| crystal | symmetry | system | measured | theory | remark | result |
|---|---|---|---|---|---|---|
| tetragonal potassium platinum hydride (K2PtH4) | P4_2/mnm, #136 | (100) facet, 5.6 Å film | - | HISS | - | calculated smallest direct gap 4.597 eV |
| triclinic calcium chromium nitride (Ca2CrN3) | P-1, #2 | (100) facet, 4.7 Å film | - | HISS | - | calculated smallest direct gap 2.501 eV |
| magnesium zinc phosphide (MgZn2P2) | - | (11-20) thin film, about 8 Å thick (on the ordered crystal's own axes), with Cd for the outermost Zn | - | DFT-r2SCAN | - | calculated smallest direct gap 0.688 eV |
| cubic Ba2CaWO6 (barium calcium tungstate) | Fm-3m, #225 | (110) facet, 5.9 Å film | bulk Ba2CaWO6 (I4/m): band gap 3.6 eV (powder, diffuse reflectance) | HISS+SOC | - | calculated smallest direct gap 4.398 eV |
| monoclinic CuInSTe | Cc, #9 | (010) facet, 12.4 Å film | - | DFT-r2SCAN | - | calculated smallest direct gap 0.927 eV |
| rhombohedral InGa4AsSb4 | R3m, #160 | (11-20) facet, 8.6 Å film | - | DFT-PBEsol | - | calculated smallest direct gap 0.841 eV |
| trigonal K2Pb2AsSb | P3m1, #156 | (11-20) facet, 6.6 Å film | - | DFT-HSE06 | - | calculated smallest direct gap 0.805 eV |
| rhombohedral BSe (boron monoselenide) | R3m, #160 | nanosheet, 1 layer | - | HSE06+D3 | - | calculated smallest direct gap 4.293 eV; hole effective mass (harmonic mean over directions) 0.210 m₀ |
| AuGaTe3 | P-1 | (010) surface, 12.8 Å film | - | BLYP | doubtful: the gap is so narrow that the bands may be crossed or inverted | calculated smallest direct gap 0.090 eV |
| orthorhombic CuAsSe2 | Pnma, #62 | nanosheet, 1 layer | - | HSE06+D3(BJ) | - | calculated smallest direct gap 0.502 eV |
| rhombohedral Sc2Te3 (scandium(III) telluride) | R-3, #148 | (11-20) facet, 10.6 Å film | - | DFT-PBEsol | - | calculated smallest direct gap 0.406 eV |
| monoclinic potassium mercury telluride (K2HgTe2) | C2/m, #12 | (010) facet, 3.5 Å film | - | DFT-HSE06 | - | calculated smallest direct gap 2.609 eV |
| rhombohedral SrZnO2 (strontium zinc oxide) | R-3m, #166 | (11-20) facet, 7.6 Å film | SrZnO2 (Pnma): band gap 3.95 eV (nanostructure, optical absorption edge) | DFT-r2SCAN | - | calculated smallest direct gap 2.893 eV |
| tetragonal Ca4BiTe2Br | I4/mmm, #139 | - | - | rev-vdW-DF2 | - | calculated smallest direct gap 1.305 eV |
| Ag2PdSnF8 | P-1 | - | - | DFT-HSE06 | - | calculated smallest direct gap 2.861 eV |
| Ag3SiTe4 | I-42m | (100) surface, 12.3 Å film | - | DFT-PBEsol | - | calculated smallest direct gap 0.243 eV |
| rhombohedral GeSb2Te4 (GST124) | R3m, #160 | nanosheet, 2 layers | - | DFT-r2SCAN | doubtful: the gap is so narrow that the bands may be crossed or inverted | calculated smallest direct gap 0.104 eV |
| monoclinic cesium indium bromide (CsInBr2) | C2/c, #15 | (001) facet, 16.7 Å film | - | DFT-HSE06 | - | calculated smallest direct gap 2.961 eV |
| CaZrO3 (calcium zirconate) | - | (010) thin film, about 10 Å thick (on the ordered crystal's own axes), with Zn for the outermost Ca | - | HISS | - | calculated smallest direct gap 4.609 eV |
| alpha-cesium perrhenate | - | - | - | DFT-PBEsol | - | calculated smallest direct gap 4.381 eV |
| orthorhombic zirconium tin sulfide (ZrSnS4) | Pmn2_1, #31 | nanosheet, 1 layer | - | DFT-HSE06 | - | calculated smallest direct gap 1.822 eV; hole effective mass (harmonic mean over directions) 0.354 m₀ |
| alpha-sodium monouranate | - | (100) facet, 8.5 Å film | - | HISS+SOC | - | calculated smallest direct gap 4.266 eV |
| beta-lithium aluminum hydride | - | (001) facet, 5.2 Å film | - | HLE16 | - | calculated smallest direct gap 5.625 eV |
| SrCaHgP2 | Cmc21 | (110) surface, 12.3 Å film | - | r2SCAN+D4 | - | calculated smallest direct gap 1.031 eV |
| FrKCl2 | R-3m | (11-20) surface, 7.0 Å film | - | HSE12s+SOC | - | calculated smallest direct gap 4.880 eV |
| trigonal Nb3SBr7 | P3m1, #156 | nanosheet, 1 layer | - | r2SCAN+D3(BJ) | - | calculated smallest direct gap 1.012 eV |
| In2Ga3P4As | Imm2 | (100) surface, 4.0 Å film | - | HISS | - | calculated smallest direct gap 2.405 eV |
| SiSn | Pnnm | (010) surface, 12.7 Å film, hydrogen-capped | - | HSEsol | - | calculated smallest direct gap 1.440 eV |
| At | Cmce | sheet, 3 layers | - | MGGAC | - | calculated smallest direct gap 1.670 eV |
| orthorhombic silver tin selenide (Ag2SnSe3) | Fdd2, #43 | (010) facet, 19.2 Å film | - | DFT-PBEsol | - | calculated smallest direct gap 0.269 eV |
| tetragonal Sr5Se4Te | I4/m, #87 | (100) facet, 5.0 Å film | - | PBEsol+D3(BJ) | - | calculated smallest direct gap 2.744 eV |
| monoclinic SrSO3 (strontium sulfite) | P2_1/m, #11 | - | - | HSE06@PBE | - | calculated smallest direct gap 5.976 eV |